We ran LDA on TiMnO$_{3}$ (space group R3c) (remark: not the ground state) and found that its magnetic moment is 1.0 μB/atom.
We ran PBEsol on Na$_{2}$Mn$_{2}$PAs (space group P4mm) (ferromagnetic) and found that its formation energy is -0.4 eV/atom.
We ran r2SCAN on Ba$_{3}$BPO$_{3}$ (space group P6$_{3}$/mmc) ((0001) biaxial strain, ε = +1%) and found that its energy relative to the unstrained cell is 1.792 meV/atom and its mean in-plane stress, positive in tension is 1.264 GPa.
We ran LDA on CsO$_{3}$Cl (space group Pmn2$_{1}$) ((100) biaxial strain, ε = +4.5%) (remark: doubtful) and found that its hole mass (harmonic mean over directions) is 2.721 m_e.
We ran PBEsol on HfSi$_{3}$C$_{4}$ (space group P$\bar{4}$m2) and found that its electron effective mass is 0.37 m_e.
We ran r2SCAN on ScB$_{2}$As$_{3}$ (space group Cmc2$_{1}$) (under 16 GPa) and found that its lattice constant a is 3.253 Å, its lattice constant b is 20.51 Å, its lattice constant c is 5.306 Å, its density is 5.465 g/cm³, its mean distance to the nearest neighbour is 2.094 Å and its mean distance from the Sc site to its 4 nearest neighbours is 2.607 Å.
We ran HSE06@PBE on WMo3Te8 (space group Pmm2) and found that its computed smallest direct gap is 1.242 eV.
When MnFeNi$_{6}$ (space group P4/mmm) ((001) biaxial strain, ε = +1%) is calculated with PBE, the magnetic moment is 1.2 μB/atom.
We ran LAK on Mg3CuO4 (space group Pm-3m) and found that its density of states within about 0.2 eV of the Fermi level is 0.173 states/eV per atom.
We ran PET-MAD-S 1.6 (machine-learned potential) on an isolated sheet of PbZnTe$_{2}$ (in-plane strain: -0.5%, biaxial) and found that its energy relative to the unstrained cell is 0.432 meV/atom and its mean in-plane stress, positive in tension is -0.340 N/m.
We ran PBEsol on PdNiSi2 (space group Pmn21) (+1% uniaxial strain along [001]) and found that its lattice constant a is 3.366 Å, its lattice constant b is 5.364 Å, its lattice constant c is 5.883 Å, its density is 6.919 g/cm³, its mean distance to the nearest neighbour is 2.335 Å and its shortest distance from Pd to its first shell of neighbours is 2.332 Å.
When an isolated sheet of MoS$_{2}$ (moly disulfide) is calculated with PBE, the ionization potential is 5.8 eV.
When LuTaO$_{4}$ (lutetium orthotantalate) (space group P$\bar{4}$m2) is calculated with PBE, the volume is 11 Å³/atom. As measured, LuTaO4 (P2/c) has a volume of 11.92 Å³/atom (diffraction).
When ScAl2N3 (space group P63mc) is calculated with PBEsol, the lowest optical phonon at the zone centre (negative if imaginary) is 76.46 cm⁻¹, the mean electronic relative permittivity is 5.550, the long-wavelength refractive index (mean over directions) is 2.356 and the birefringence (extraordinary less ordinary index) is -0.002.
When AlWMo$_{2}$ (space group P2/m) ((100) biaxial strain, ε = -0.8%) is calculated with PBE, the computed band gap is 0.0 eV.
When Ta$_{2}$CN (space group P3m1) ((0001) biaxial strain, ε = -3%) is calculated with MACE-MPA-0 (machine-learned potential), the energy relative to the unstrained cell is 18.53 meV/atom and the mean in-plane stress, positive in tension is -8.045 GPa.
When ordered Ga$_{0.875}$Al$_{0.125}$P (space group P3m1) is calculated with PBEsol, the density is 3.932 g/cm³, the mean distance to the nearest neighbour is 2.353 Å, the lattice constant a is 3.836 Å, the lattice constant c is 25.28 Å and the mean distance from the P site to its 4 nearest neighbours is 2.356 Å.
We ran PBE on Ta3Ti (space group Cmmm) and found that its volume is 18 Å³/atom.
We ran MACE-MPA-0 (machine-learned potential) on Rh$_{5}$PtB$_{6}$ (space group R32) ((0001) biaxial strain, ε = +0.5%) and found that its energy relative to the unstrained cell is 0.525 meV/atom and its mean in-plane stress, positive in tension is 1.605 GPa.
We ran PET-OMat-S (machine-learned potential) on Ru$_{2}$Pt$_{2}$GeSi$_{3}$ (space group Pm) and found that its lowest optical phonon at the zone centre (negative if imaginary) is 83.58 cm⁻¹.
When Mn$_{2}$Co (space group Fmmm) is calculated with LDA (VWN), the density of states within about 0.2 eV of the Fermi level is 2.041 states/eV per atom, the mean Fermi velocity is 2.121 10⁵ m/s, the spin polarisation near the Fermi level is 5.99 % and the largest spin moment on one atom is 1.441 μB.
We ran PBE+D3(BJ) on CaMg$_{2}$Bi$_{2}$ (space group P$\bar{3}$m1) ((0001) biaxial strain, ε = +0.5%) and found that its computed band gap is 0.5 eV.
When Ti$_{4}$CrFe$_{2}$Cu (space group R3m) is calculated with PBE, the formation energy is -0.2 eV/atom.
We ran HSEsol on TiGeSi$_{2}$N$_{4}$O$_{2}$ (space group P1) (uniaxially strained by -1% along [010]) and found that its computed band gap is 4.0 eV.
When Co$_{3}$Ni$_{2}$Si$_{10}$ (space group Immm) ((001) biaxial strain, ε = +1.5%) is calculated with SevenNet-l3i5 (machine-learned potential), the volume is 13 Å³/atom.
When NaCl-type thallium monobromide is calculated with PBE, the hole mass (harmonic mean over directions) is 0.483 m_e. Measurements on TlBr (cubic, Pm-3m) find a hole mass of 0.7 m_e (polaron).
When In$_{3}$GaTeSe$_{3}$ (space group Pm) is calculated with PBE0@PBE, the computed smallest direct gap is 1.519 eV.
We ran r2SCAN on VCoSi (space group F$\bar{4}$3m) (remark: doubtful) and found that its hole mass (harmonic mean over directions) is 0.723 m_e.
We ran AM05 on AgPbAs (space group P4$_{2}$/mmc) (under 6 GPa) and found that its volume is 25 Å³/atom.
We ran GLLB-SC on an isolated sheet of PbO (plumbous oxide) (uniaxial ΔL/L$_{0}$ = +1.2% along the in-plane direction orthogonal to a shortest lattice vector) and found that its hole mass (harmonic mean over directions) is 2.550 m_e.
When MgCdCo$_{2}$O$_{4}$ (space group Pm) is calculated with PBE (remark: not the ground state), the mean distance from the Co site to its 4 nearest neighbours is 1.989 Å.
We ran PET-OMAD-S (machine-learned potential) on ordered SnS$_{1.25}$Se$_{0.75}$ (space group Cm) ((100) biaxial strain, ε = -4.5%) and found that its volume is 23 Å³/atom.